{"formula": "KNO2", "sg": "C2", "xc": "DFT (LDA)", "theoretical band-gap energy [eV]": 2.25}
{"formula": "CaAuNiGe2", "sg": "I-4m2", "xc": "DFT-PBEsol", "min. optical phonon freq. at Γ (imag. as negative) [cm⁻¹]": 23.24}
{"formula": "Ta2ZrSi6", "sg": "C222", "xc": "MS-B86bl", "volume [Å³/atom]": 15.0}
{"formula": "Ag2CdSiSe4", "sg": "I-42m", "case": "-0.5% uniaxial strain along [001]", "xc": "MS2", "theoretical minimum direct band gap [eV]": 0.758}
{"formula": "Cu3PSe4", "sg": "I-42m", "xc": "DFT-r2SCAN", "lattice constant a [Å]": 5.497, "lattice constant c [Å]": 10.83, "density [g/cc]": 5.457, "nearest-neighbor distance averaged over all atoms [Å]": 2.329}
{"formula": "Fe2Ga2Ge", "sg": "C2/m", "xc": "PBEsol+SOC", "remark": "not the ground state", "magnetic moment [Bohr magnetons per atom]": 0.64}
{"formula": "SmIr2Sn2", "sg": "I4/mmm", "xc": "DFT-HSE06", "density of electronic states g(E) within roughly 0.2 eV on either side of the Fermi level [states/eV per atom]": 0.303, "degree of spin polarisation around EF [%]": 22.89, "largest on-site spin moment [μB]": 5.904}
{"formula": "ZrW2MoSi8", "sg": "Pmmm", "xc": "PET-OMat-S (machine-learned potential)", "volume [Å³/atom]": 14.3}
{"formula": "ZnZr3", "sg": "P6_3/mmc", "xc": "DFT-PBEsol", "volume [Å³/atom]": 19.8}
{"formula": "Ga4CO4", "sg": "I-4", "xc": "DFT-r2SCAN", "electron band mass [m_0]": 0.26}
{"formula": "GeSi4C5", "sg": "P3m1", "xc": "DFT-PBEsol", "extraordinary minus ordinary refractive index": 0.049}
{"formula": "NiSe2", "sg": "P-3m1", "case": "+2.4% biaxial strain in the (0001) plane, other dimensions held", "xc": "DFT (LDA)", "density of electronic states g(E) within roughly 0.2 eV on either side of the Fermi level [states/eV per atom]": 0.488, "average Fermi velocity [10⁵ m/s]": 4.795}
{"formula": "TaRhNi4", "sg": "F-43m", "case": "-0.75% biaxial strain in the (001) plane", "xc": "BLYP", "volume [Å³/atom]": 12.7}
{"formula": "Sc2TiGaC", "sg": "P4/mmm", "xc": "WC", "remark": "without LO-TO splitting", "ω_max(Γ) [cm⁻¹]": 621}
{"formula": "AgTlSe", "sg": "Pnma", "case": "-1.6% biaxial strain in the (010) plane", "xc": "DFT-PBEsol", "theoretical minimum direct band gap [eV]": 0.498}
{"formula": "Hg3SSe2", "sg": "P3m1", "case": "at 2 GPa", "xc": "r²SCAN+D4", "volume [Å³/atom]": 27.1}
{"formula": "V2TaWGe8", "sg": "P-1", "xc": "DFT (LDA)", "remark": "doubtful: it includes the strain energy of another functional's geometry", "mixing enthalpy with respect to C2/m VTaGe4 and C2/m VWGe4 [meV atom⁻¹]": -2.210}
{"formula": "KZrNO5", "sg": "C2/c", "xc": "SevenNet-l3i5 (machine-learned potential)", "volume [Å³/atom]": 12.8}
{"formula": "GaBNAs", "sg": "Amm2", "case": "on the lattice of AlBNAs", "xc": "HSE06+D3(BJ)", "theoretical minimum direct band gap [eV]": 2.603}
{"formula": "La2Ir2Cu", "sg": "Immm", "xc": "DFT-r2SCAN", "enthalpy of formation [eV atom⁻¹]": -0.62}
{"formula": "Ba2ScO3Cl", "sg": "P4/nmm", "xc": "r²SCAN+D3(BJ)", "remark": "without LO-TO splitting", "ω_max(Γ) [cm⁻¹]": 627}
{"formula": "BaCaScTaO6", "sg": "F-43m", "xc": "GW (G0W0@HSE06)", "theoretical band-gap energy [eV]": 5.44}
{"formula": "RbK4AuP2", "sg": "R-3m", "xc": "MACE-MPA-0+D3(BJ) (machine-learned potential)", "elastic constant C44 [GPa]": 3.15, "VRH Poisson's ratio": 0.351, "longitudinal sound velocity vl (polycrystalline) [km s⁻¹]": 3.103, "transverse sound velocity vt of the polycrystalline aggregate [km s⁻¹]": 1.488, "Debye temperature ΘD from the average sound velocity [K]": 162.4}
{"formula": "Ga4PSb3", "sg": "Cm", "xc": "DFT-r2SCAN", "remark": "without LO-TO splitting", "ω_max(Γ) [cm⁻¹]": 319}
{"formula": "BeAl2SiAs4", "sg": "I-42m", "xc": "DFT-PBEsol", "remark": "doubtful", "total (electronic + ionic) dielectric constant": 11.9}
{"formula": "TaSe2", "sg": "P-6m2", "case": "-3% biaxial strain in the (0001) plane, other dimensions held", "xc": "rVV10", "density of electronic states g(E) within roughly 0.4 eV on either side of the Fermi level [states/eV per atom]": 0.667, "total energy per atom referenced to zero strain [meV atom⁻¹]": 26.61, "half-trace of the in-plane stress tensor (compression negative) [GPa]": -6.490}
{"formula": "HgMg3Te3Se", "sg": "Pm", "xc": "DFT-r2SCAN", "density [g/cc]": 4.723, "nearest-neighbor distance averaged over all atoms [Å]": 2.704, "lattice constant a [Å]": 7.783, "lattice constant b [Å]": 4.518, "lattice constant c [Å]": 7.786, "lattice angle β of the conventional cell [deg]": 109.3}
{"formula": "NbSiAs", "sg": "P4/nmm", "xc": "DFT-r2SCAN", "volume [Å³/atom]": 16.2, "experiment": "volume 16.04 Å³/atom (diffraction)"}
{"formula": "BaSrZnWO6", "sg": "F-43m", "xc": "DFT-HSE06", "remark": "without LO-TO splitting", "ω_max(Γ) [cm⁻¹]": 863}
{"formula": "CuMo5", "sg": "Cmmm", "xc": "EAM (force field)", "volume [Å³/atom]": 15.3}
{"formula": "MoS2", "sg": "P42/mnm", "xc": "DFT-HSE06", "theoretical band-gap energy [eV]": 0.00}
{"formula": "SrLaAg2Sn2", "sg": "P-3m1", "xc": "vdW-DF-cx", "theoretical band-gap energy [eV]": 0.00}